ReSSe (#164) was studied in PBE+D3(BJ), where its mass density equals 9.232 g/cm³, its ⟨dNN⟩ equals 2.432 Å, its a-axis lattice constant equals 3.149 Å, its lattice parameter c equals 12.45 Å and its mean distance d_avg of the 6 nearest atoms from the Re site equals 2.469 Å.
Fe2RuBiO6 (#146) was studied in SevenNet-l3i5 (machine-learned potential) (remark: without LO-TO splitting), where its maximum zone-center phonon frequency (no LO-TO splitting) equals 546 1/cm.
Within DFT (LDA), Sb2O3 (Fd-3m) (-0.5% biaxial strain in the (001) plane) is found to have an electron band mass of 0.76 m_e.
Within DFT-PBE, an atomically thin sheet of LuTe3 is found to have a ⟨dNN⟩ of 3.090 Å, a vertical height h between the lowest and highest atoms of 8.981 Å, an a-axis lattice constant of 4.315 Å and a mean distance d_avg of the 9 nearest atoms from the Lu site of 3.221 Å.
CaPbTi2O6 (Pmm2) was studied in DFT-PBEsol, where its mass density equals 5.804 g/cm³, its ⟨dNN⟩ equals 1.965 Å, its a-axis lattice constant equals 3.763 Å, its unit-cell edge length b equals 7.597 Å, its lattice parameter c equals 4.393 Å and its mean distance d_avg of the 6 nearest atoms from the Ti site equals 2.031 Å.
Within MACE-MPA-0 (machine-learned potential), Al6Mo2Nb (#21) (remark: without LO-TO splitting) is found to have a maximum zone-center phonon frequency (no LO-TO splitting) of 307 1/cm.
Within DFT-PBE, Mo3CrB3 (Cmcm) is found to have a formation energy per atom of -0.4 eV atom⁻¹.
1T-NiTe2 (P-3m1) (+1.5% biaxial strain in the (10-10) plane) was studied in PBE+D3(BJ), where its DOS near EF (about ±0.2 eV) equals 0.550 states/eV per atom, its average band velocity magnitude at EF equals 5.998 10⁵ m/s, its strain energy equals 3.333 meV atom⁻¹ and its mean in-plane normal stress in the tension-positive convention equals 1.648 GPa.
Within r²SCAN+rVV10, Al2GaSbAs2 (#156) is found to have a volume of 25 Å^3/atom.
GeSi2 (#44) (-0.8% (001) biaxial strain) was studied in DFT-PBEsol, where its a-axis lattice constant equals 3.866 Å, its unit-cell edge length b equals 11.58 Å, its lattice parameter c equals 5.531 Å, its mass density equals 3.456 g/cm³, its ⟨dNN⟩ equals 2.360 Å and its minimum distance from Si to its nearest neighbors equals 2.343 Å.
Within SevenNet-0+D3(BJ) (machine-learned potential), B2NP (#8) (uniaxial strain ε = +2.4% along [001]) is found to have a volume of 9 Å^3/atom.
Within PET-OMAD-S (machine-learned potential), monoclinic BaBiO3 (C2/m) (+0.5% uniaxial strain along [010]) is found to have a strain energy of 0.154 meV atom⁻¹ and a σ_uniaxial (tensile > 0) of 0.615 GPa.
Within DFT-PBE, MnFe2Pd4Ni5 (Pmm2) (+2% biaxial strain in the (001) plane) is found to have a magnetic moment per atom of 1.2 μ_B/atom.
Ta (#229) (at 8 GPa) was studied in spline MEAM (force field), where its volume equals 18 Å^3/atom. As measured, Ta (Im-3m) at ambient pressure has a volume of 18.06 Å³/atom (diffraction).
Na3As-type Rb3Sb was studied in MACE-MPA-0 (machine-learned potential) (remark: without LO-TO splitting), where its maximum zone-center phonon frequency (no LO-TO splitting) equals 85 1/cm.
Within DFT (r2SCAN), GeSi7 (Pm) is found to have a lowest ω_opt(Γ) (< 0 if imaginary) of 90.52 1/cm.
Within rVV10, NiO (#31) (at the lattice parameters of SnO) is found to have a magnetic moment per atom of 0.1 μ_B/atom.
Within DFT-PBEsol, TaAlPb2O6 (#225) is found to have a single-crystal elastic constant C44 of 110.3 GPa, a Poisson's ratio (Hill) of 0.279, a longitudinal wave velocity of the polycrystalline aggregate of 5.667 km/s, a transverse sound velocity vt of the polycrystalline aggregate of 3.140 km/s and a θD from elastic constants of 454.8 K.
ordered PtSi0.5Ge0.5 (#26) was studied in DFT-PBE, where its maximum first-shell bond length around silicon equals 2.992 Å.
CaBaAsI (#25) was studied in PET-OMAD-S (machine-learned potential), where its lowest ω_opt(Γ) (< 0 if imaginary) equals 21.78 1/cm.
RuLaSi (#129) (-1.5% (001) biaxial strain) was studied in DFT-PBEsol, where its a-axis lattice constant equals 4.147 Å, its lattice parameter c equals 7.119 Å, its mass density equals 7.273 g/cm³, its ⟨dNN⟩ equals 2.624 Å, its minimum distance from Ru to its nearest neighbors equals 2.396 Å and its maximum first-shell bond length around ruthenium equals 2.396 Å. Experiment gives unstrained RuLaSi (P4/nmm) a = 4.211, c = 7.078 Å (diffraction).
Within DFT (r2SCAN), TaSi2 (P6/mmm) (remark: doubtful: it includes the strain energy of another functional's geometry) is found to have an energy relative to the P6222 phase of 530.0 meV atom⁻¹.
Within DFT-PBEsol, Ta2FeCuO7 (#5) is found to have a magnetic moment per atom of 0.4 μ_B/atom.
Within PET-OMat-S (machine-learned potential), LiSbSe2 (#67) is found to have a VRH shear modulus G of 25.17 GPa, a VRH-averaged elastic modulus E of 64.00 GPa, a highest zone-center phonon frequency of the computed cell of 236.5 1/cm, an energy relative to the ordered I41/amd structure of 3.721 meV atom⁻¹, a Poisson's ratio (Hill) of 0.271 and a longitudinal wave velocity of the polycrystalline aggregate of 3.979 km/s.
CoSrOS (#47) was studied in revPBE, where its DOS near EF (about ±0.2 eV) equals 0.738 states/eV per atom and its average band velocity magnitude at EF equals 2.939 10⁵ m/s.
In3As2Sb (Cm) was studied in PET-OMAD-S (machine-learned potential), where its formation energy per atom equals -0.1 eV atom⁻¹.
Within AM05, ordered In0.2Ga0.8P0.6As0.4 (#160) is found to have an electron band mass of 0.07 m_e.
Within WC, MoTi (#166) (remark: doubtful: it includes the strain energy of another functional's geometry) is found to have an energy relative to the C2/m phase of 94.23 meV atom⁻¹.
Within Stillinger-Weber (force field), Cd2STe (P3m1) (-0.75% biaxial strain in the (0001) plane) is found to have a strain energy of 0.959 meV atom⁻¹ and a mean in-plane normal stress in the tension-positive convention of -0.704 GPa.
MgZnO2 (P3m1) (-0.5% uniaxial strain along [1-100]) was studied in DFT-PBE, where its average transverse strain equals 0.173 %.
Heusler Zn2CuAu was studied in DFT (r2SCAN), where its DOS near EF (about ±0.2 eV) equals 0.228 states/eV per atom and its average band velocity magnitude at EF equals 14.33 10⁵ m/s.
TaAlBa2O6 (#123) (strained +1.8% in shear between [100] and [001]) was studied in DFT-PBEsol (remark: doubtful), where its harmonic mean of the directional hole effective masses equals 1.332 m_e.